## ordered Zn$_{0.5}$Cd$_{0.5}$Ge$_{0.5}$Si$_{0.5}$O$_3$ (No. 7)
DFT-r2SCAN results
volume: 9.3 Å³/atom

## zinc-blende ZnS
DFT-PBEsol results
volume: 19.2 Å³/atom
experiment: volume 19.78 Å³/atom (diffraction)

## B27 titanium monosilicide
DFT (LDA) results
volume: 14.2 Å³/atom

## AuCu3-type YSn$_3$ (No. 221)
PET-MAD-S 1.6 (machine-learned potential) results
volume: 25.9 Å³/atom

## potassium (No. 229)
DFT-PBE results
volume: 72.1 Å³/atom
experiment: volume 75.62 Å³/atom (diffraction)

## α-quartz germanium dioxide (No. 152)
rigid-ion Morse (force field) results
volume: 16.6 Å³/atom
experiment: volume 13.53 Å³/atom (diffraction)

## ordered RuGe$_{0.5}$Si$_{0.5}$ (No. 4)
DFT-PBE results
volume: 14.0 Å³/atom

## Ge2 N4 Si1 (No. 11)
MACE-MPA-0 (machine-learned potential) results
volume: 11.9 Å³/atom

## C4 Hf3 Nb1 (No. 166)
PET-OMat-S (machine-learned potential) results
volume: 12.2 Å³/atom

## Na3LiF4 (Pm-3m)
SevenNet-0+D3(BJ) (machine-learned potential) results
volume: 11.5 Å³/atom

## Ba4 In1 Sc1 Se10 Y2 (No. 8)
DFT-r2SCAN results
volume: 29.9 Å³/atom

## KNa2CoF6 (Fm-3m)
DFT-PBEsol results
volume: 16.1 Å³/atom

## In1 La2 Ni2 (No. 127)
DFT-PBE results
volume: 22.8 Å³/atom

## MgCdZnCuO4 (Pm)
SevenNet-l3i5 (machine-learned potential) results
volume: 13.3 Å³/atom

## ordered Ba$_{0.5}$Ca$_{0.5}$HfO$_3$ (No. 121)
DFT-PBEsol results
volume: 13.6 Å³/atom

## ordered Cs$_{0.25}$Rb$_{0.75}$Cl (No. 221)
CHGNet 0.3.0 (machine-learned potential) results
volume: 39.3 Å³/atom

## MgZnGa4O8 (F-43m)
PW91 results
volume: 10.9 Å³/atom

## C2 Nb1 V1 (No. 166)
PET-MAD-S 1.6 (machine-learned potential) results
volume: 10.2 Å³/atom

## Ga1 In1 S3 (No. 12)
PET-MAD-S 1.6 (machine-learned potential) results
volume: 21.9 Å³/atom

## C4 Cs4 Cu1 Ir1 (No. 164)
MACE-MPA-0 (machine-learned potential) results
volume: 29.6 Å³/atom

## MgZnAl4O8 (F-43m)
DFT (LDA) results
volume: 9.2 Å³/atom

## InSe (R3m)
PET-MAD-S 1.6+D3(BJ) (machine-learned potential) results
volume: 29.2 Å³/atom

## Bi1 Sb3 Sn2 Te8 (No. 6)
DFT (LDA) results
volume: 31.5 Å³/atom

## ordered In$_{0.5}$Ga$_{0.5}$Se (No. 160)
PBE+D3(BJ) results
volume: 26.8 Å³/atom

## In1 N3 Y2 (No. 47)
DFT (LDA) results
volume: 13.5 Å³/atom

## LuScAlN3 (Imm2)
PET-OMAD-S (machine-learned potential) results
volume: 10.8 Å³/atom

## ZnCd3O4 (P-43m)
DFT-PBE results
volume: 15.6 Å³/atom

## Hf1 O4 Sn1 (No. 65)
DFT-PBE results
volume: 12.7 Å³/atom

## MgO (Fm-3m)
revPBE results
volume: 9.8 Å³/atom
experiment: volume 9.34 Å³/atom (296 K, diffraction)

## Cr2 Ni1 Se4 (No. 227)
DFT-PBE results
remark: doubtful
volume: 19.5 Å³/atom

## ordered CdSi$_{0.5}$Ge$_{0.5}$As$_2$ (No. 82)
PET-MAD-S 1.6+D3(BJ) (machine-learned potential) results
volume: 24.2 Å³/atom

## Bi2Se (P-3m1)
PET-MAD-S 1.6 (machine-learned potential) results
volume: 31.8 Å³/atom